GaScIn₂N₄ (I4̄m2); PET-OMat-S (machine-learned potential); average volume per atom: 12.0 Å³/atom
rock-salt SrS (Fm3̄m); r2SCAN; average volume per atom: 27.6 Å³/atom [measured: volume = 27.27 Å³/atom (diffraction)]
fcc Ag, -1.5% (001) biaxial strain; LDA; average volume per atom: 16.1 Å³/atom [measured: unstrained Ag (Fm-3m): volume = 17.06 Å³/atom (diffraction)]
Hf₂Ge (I4/mcm), under 3 GPa; SevenNet-0 (machine-learned potential); average volume per atom: 19.0 Å³/atom